DFT results

monoclinic Mo₂TaSi₆ (space group C2/m, monoclinic) was studied in vdW-DF3-opt1, where its electronic DOS in a window of about ±0.2 eV centered on the Fermi energy equals 0.300 states/eV per atom.
La3RhNi2Sn3 (space group P-62m) was studied in HSE06 (remark: doubtful: it includes the strain energy of another functional's geometry), where its E_form equals -0.83 eV per atom.
Bismuth incorporated on the silicon sublattice in δ-Al₃FeSi₂ (space group Pbcn, orthorhombic) (1 in 8) was studied in HLE17, where its electronic DOS in a window of about ±0.4 eV centered on the Fermi energy equals 0.233 states/eV per atom.
A (110)-oriented surface of tetragonal Au₂Sc₃Mg (space group P4/mmm, tetragonal) (9.7 Å film) was studied in PBEsol, where its surface formation energy equals 1.21 J m⁻².
Within r2SCAN+rVV10, a neutral F interstitial in MgCrF6 (space group P312) (24-atom cell, from the pure elements) (remark: doubtful: it includes the strain energy of another functional's geometry) is found to have a defect formation energy of 1.47 eV.
Within r2SCAN+rVV10, cubic SnInTa₆ (space group Pm3̄, cubic) (remark: doubtful: it includes the strain energy of another functional's geometry) is found to have an E_mix (ref. Ta₃Sn and Ta₃In, both Pm3̄n) of 3.998 meV/atom.
tetragonal V₄Mn₇TiZr₄ (space group I4mm, tetragonal) was studied in MACE-MPA-0 (machine-learned potential), where its shear modulus (VRH average) equals 40.01 GPa, its Hill-averaged Young's modulus equals 108.2 GPa, its highest phonon frequency at q = 0 for the cell used in the calculation equals 234.9 cm^-1, its E_mix (ref. ZrTi₂V and ZrMn₂V, both P4/mmm) equals 24.09 meV/atom, its isotropic Poisson ratio (VRH) equals 0.353 and its aggregate compressional wave velocity VP equals 4.934 km/s.
Within HSE06, a (112̄0)-oriented surface of trigonal Bi₂UO₆ (space group P3̄m1, trigonal) (7.7 Å film) is found to have an average nearest-neighbor distance ⟨dNN⟩ of 2.089 angstrom, a slab thickness d between the centres of the outermost atoms of 6.008 angstrom and a closest atom–atom distance of 1.826 angstrom.
tetragonal MoTa₇ (space group I4/mmm, tetragonal) was studied in PBEsol, where its wavenumber of the lowest-lying optical phonon at the Brillouin zone centre (negative if imaginary) equals 102.3 cm^-1.
rhombohedral Bi₂PbPo₄ (space group R3̄m, rhombohedral) was studied in rVV10 (remark: without LO-TO splitting), where its highest Γ-point phonon frequency equals 111 cm^-1.
Within rVV10, monoclinic ZrTeS₄ (space group C2/m, monoclinic) is found to have a conduction-band effective mass of 0.21 m0.
Within r2SCAN, orthorhombic Fe₂ScGeC (space group Cmcm, orthorhombic) is found to have a net spin moment of 0.44 μB per atom.
A (110)-oriented surface of orthorhombic La₂OSe₂ (space group Cmc2₁, orthorhombic) (8.0 Å film) was studied in optPBE-vdW, where its E_vac − E_VBM equals 5.20 eV.
As measured, AlCu2Mn (Fm-3m) has a saturation moment per atom of 1 μB (Heusler). Within OFR2, AlCu₂Mn Heusler alloy is found to have a net spin moment of 0.90 μB per atom.
Within vdW-DF, neutral lithium at an interstitial site in monoclinic TiZrGe₄O₁₂ (space group C2, monoclinic) (36-atom cell, from the pure elements) (remark: doubtful: it includes the strain energy of another functional's geometry) is found to have a defect formation energy of -1.84 eV.
rhombohedral NdGdO₂ (space group R3̄m, rhombohedral) was studied in PBEsol, where its unit-cell parameter a equals 3.443 angstrom, its lattice parameter c equals 17.05 angstrom, its D_calc equals 9.491 g/cc, its average nearest-neighbor distance ⟨dNN⟩ equals 2.416 angstrom and its Nd–neighbour distance averaged over the 6 closest atoms equals 2.503 angstrom.
Within HSE06, Ca3Ga2Ge4 (space group C2/m) is found to have a computed band gap of 0.00 eV.
Within r2SCAN+SOC, In substituting for Ag in SrAu2Ag2 (space group I4/mmm) (1 in 10) is found to have an electronic DOS in a window of about ±0.4 eV centered on the Fermi energy of 0.359 states/eV per atom.
A neutral native palladium interstitial in rhombohedral AuPd₂RhBa₆ (space group R3, rhombohedral) (30-atom cell) was studied in PBEsol, where its electronic DOS in a window of about ±0.4 eV centered on the Fermi energy equals 0.552 states/eV per atom.
Cr substituting for Ga in zinc-blende GaN (space group F-43m) (3.7% Cr) was studied in r2SCAN+rVV10, where its total spin moment per cell equals 2.956 Bohr magnetons and its maximum local spin moment equals 2.420 Bohr magnetons.
The (10-10) surface of Sc6MnAs2 (space group P-62m) (6.2 Å film) was studied in r2SCAN, where its surface formation energy equals 1.13 J m⁻².
A (010)-oriented slab of Fe₂PVO₇ (about 8 Å thick ({11-20} on the underlying hexagonal axes)) was studied in HSE06, where its net spin moment equals 0.73 μB per atom.
KCrTe2 (space group R-3m) was studied in r2SCAN, where its atomic volume equals 29.7 Å³/atom.
Within HSE06, the (0001) surface of MnFe2Ni2 (space group R-3m) (4.0 Å film) (remark: doubtful: the cells may be in different spin or electronic states, so their differences needn't come from the stated change) is found to have a work function φ of 3.41 eV.
A (101)-oriented surface of rutile-type iridium oxide (10.3 Å film) was studied in EV93, where its work function φ equals 4.66 eV.
Within DD-RSH-CAM, orthorhombic HgNa₂Br₄ (space group Cmmm, orthorhombic) is found to have a computed width of the largest electronic gap close to EF of 4.478 eV and a computed energy gap between occupied and unoccupied states of 4.478 eV.
Within PET-OMat-S (machine-learned potential), tetragonal MoNbN (space group P4/nmm, tetragonal) (remark: without LO-TO splitting) is found to have a highest Γ-point phonon frequency of 567 cm^-1.
Iridium incorporated on the vanadium sublattice in a sheet of V₂PdTe₆ (1 in 6) was studied in r2SCAN (remark: doubtful: the cells may be in different spin or electronic states, so their differences needn't come from the stated change), where its substitution energy equals -1.94 eV.
Experimentally, TiS3 (P21/m) has an optical gap of 1.07 eV (at an unstated temperature, from the photocurrent's spectrum, on interconnected ribbons). Bismuth incorporated on the sulfur sublattice (site 2 of 3) in monoclinic TiS₃ (titanium trisulfide) (space group P2₁/m, monoclinic) (1 in 24) was studied in PBE0-1/3, where its computed width of the largest electronic gap close to EF equals 1.467 eV, its computed energy gap between occupied and unoccupied states equals 1.467 eV, its total spin moment per cell equals 1 Bohr magnetons and its maximum local spin moment equals 0.442 Bohr magnetons.
monoclinic La₄Te₂SeS (space group P2/m, monoclinic) was studied in r2SCAN, where its bulk modulus B equals 65 GPa.
Fe5Pd (space group P2/m) was studied in r2SCAN, where its computed band gap equals 0.00 eV.
Within r2SCAN, a neutral Ag-on-Al antisite in Ag2GaAlSe4 (space group I-4) (32-atom cell, from the pure elements) is found to have a defect formation energy of 3.48 eV.